Calculated properties

r2SCAN meta-GGA run on trigonal MgSnN₂ (P3m1, no. 156) finished: bulk modulus = 126 GPa
SCAN run on NaCl-type AlP finished: density of states within about 0.2 eV of the Fermi level = 0.285 states/eV per atom, mean Fermi velocity = 6.401 10⁵ m/s, energy relative to the wurtzite structure = 360.1 meV/atom
PET-OMat-S (machine-learned potential) run on LaBiAl2O6 (P42/mcm), -2% biaxial strain in the (001) plane finished: energy relative to the unstrained cell = 8.790 meV/atom, mean in-plane stress, positive in tension = -6.604 GPa
r2SCAN+D3(BJ)-ATM run on alpha-V2O5 (Pmmn), at 2 GPa finished: computed band gap = 1.99 eV [measured: V2O5 (Pmmn) at ambient pressure: band gap = 2.3 eV]
PET-MAD-S 1.6 (machine-learned potential) run on trigonal Hf₂TiC₂N (P3m1, no. 156) finished: energy of formation = -1.42 eV per atom
GLLB-SC run on GaAl2N3 (P3m1), -1% biaxial strain in the (0001) plane finished: hole mass (harmonic mean over directions) = 0.787 m_e
DFT-LDA run on fluorite-type CoSi₂ (Fm3̄m, no. 225), (110) in-plane biaxial strain of +1.6% finished: density = 5.091 g/cm³, mean distance to the nearest neighbour = 2.293 Å, shortest distance from Co to its first shell of neighbours = 2.293 Å, longest distance from Co to its first shell of neighbours = 2.311 Å, strain normal to the (110) plane = -1.519 % [measured: unstrained CoSi2 (C1, Fm-3m): density = 4.98 g/cm³]
r2SCAN meta-GGA run on TlSe-type InGaSe2 (I4/mcm), +1.5% biaxial strain in the (110) plane finished: energy relative to the unstrained cell = 2.228 meV/atom, mean in-plane stress, positive in tension = 0.957 GPa
r2SCAN meta-GGA run on Cd2ZnS2Se (P3m1), +2.4% uniaxial strain along [11-20] finished: computed band gap = 1.41 eV
r2SCAN meta-GGA run on AlAg (R-3m) finished: density of states within about 0.2 eV of the Fermi level = 0.309 states/eV per atom, energy relative to the P4/mmm structure = -16.44 meV/atom
r2SCAN meta-GGA run on orthorhombic ordered Sn₀.₂₅Ge₀.₅Si₀.₂₅O₂ (Imm2, no. 44), under 12 GPa finished: mean electron mass = 0.31 electron masses
PET-OMAD-S+D3(BJ) (machine-learned potential) run on Ba2LaTaO6 (Fm-3m) finished: volume = 16.1 Å³ per atom
DFT (PBEsol) run on Co4B3 (C2/c), +1% uniaxial strain along [100], other dimensions held finished: density of states within about 0.4 eV of the Fermi level = 0.938 states/eV per atom, spin polarisation near the Fermi level = -20.26 %, largest spin moment on one atom = 0.263 μB, energy relative to the unstrained cell = 1.293 meV/atom, uniaxial stress, positive in tension = 5.074 GPa
r2SCAN meta-GGA run on Ta6WSi7 (C2/m) finished: mean distance from the Si site to its 6 nearest neighbours = 2.605 Å
DFT-LDA run on Ti2S3Se (P3m1) finished: density of states within about 0.2 eV of the Fermi level = 0.273 states/eV per atom
DFT (PBEsol) run on Au2Cu2InSn (I4mm) finished: volume = 17.5 Å³ per atom
EAM (force field) run on tetragonal Ta₃Mo (P4/mmm, no. 123) (remark: without LO-TO splitting) finished: top optical phonon = 200 cm⁻¹
PBEsol0 run on monoclinic La₂GeSiO₇ (Cm, no. 8) finished: computed band gap = 6.56 eV
rigid-ion Morse (force field) run on orthorhombic ordered Ge₀.₂₅Si₀.₇₅O₂ (Fmm2, no. 42), under 12 GPa finished: volume = 17.0 Å³ per atom
r2SCAN meta-GGA run on trigonal KAgI₂ (P3̄m1, no. 164) finished: energy of formation = -1.06 eV per atom
DFT (PBEsol) run on rhombohedral NaSn₂As₂ (R3̄m, no. 166), uniaxial strain ε = +1.2% along [11̄00] finished: density of states within about 0.2 eV of the Fermi level = 0.309 states/eV per atom, energy relative to the unstrained cell = 0.602 meV/atom, uniaxial stress, positive in tension = 0.614 GPa
TPSS run on delta-HAlO₂ (Pmn2₁, no. 31) finished: computed band gap = 6.24 eV
CHGNet 0.3.0 (machine-learned potential) run on Cs2Cu2TiSe4 (P42/mcm), at 0.5 GPa finished: volume = 27.7 Å³ per atom [measured: Cs2Cu2TiSe4 (P42/mcm) at ambient pressure: volume = 27.08 Å³/atom (153 K, diffraction)]
DFT (PBEsol) run on HfNbVWO8 (Pmmm) finished: density of states within about 0.4 eV of the Fermi level = 0.517 states/eV per atom, spin polarisation near the Fermi level = 47.70 %, largest spin moment on one atom = 1.266 μB